We ran r2SCAN on Al2AgCo (Fm-3m) (2.5 GPa) and found that its density of electronic states g(E) within roughly 0.2 eV on either side of the Fermi level is 0.554 states/eV per atom and its Fermi-surface average of v_F is 5.381 10⁵ m/s.

We ran HSE06 on Nb2La2CaO9 (I4/mmm) and found that its E_f is -3.22 eV/atom.

We ran HSE06 on NiZrO3 (R-3) and found that its theoretical E_g is 4.68 eV.

When Bi2Sr5OS (P4/mmm) is calculated with HSE06, the E_f is -1.69 eV/atom.

We ran r2SCAN+D3(BJ) on C4H3F2N (Pbca) (2 GPa) and found that its hole eff. mass (directional harmonic avg.) is 2.052 m₀.

When AlGa2As3 (I-4m2) (+1.2% isotropic strain within the (001) plane) is calculated with GFN1-xTB (tight binding), the E_strain is 1.641 meV per atom and the half-trace of the in-plane stress tensor (compression negative) is 0.907 GPa.

We ran HSE06 on CdPb3Se4 (Amm2) (3 GPa) (remark: doubtful) and found that its k (589 nm) is 1.220.

We ran PBEsol on Bi2SbS2 (C2/m) (+1.5% isotropic strain within the (001) plane) and found that its volume per atom is 27.2 Å^3/atom.

We ran PBEsol on B2 GaCo (Pm-3m) (15 GPa) and found that its volume per atom is 10.7 Å^3/atom. When GaCo (Pm-3m) at ambient pressure is measured, the volume is 11.98 Å³/atom (diffraction).

We ran r2SCAN on Co12La (I4/mmm) and found that its volume per atom is 12.5 Å^3/atom.

When Hg3PdGa2Al3 (P-62m) is calculated with r2SCAN, the volume per atom is 19.0 Å^3/atom.

We ran HSE12 on NiCo (Pmma) and found that its magnetic moment is 1.34 μ_B/atom. Measurements on Co0.5Ni0.5 (alloy, Fm-3m) find a saturation moment per atom of 1.14 μB.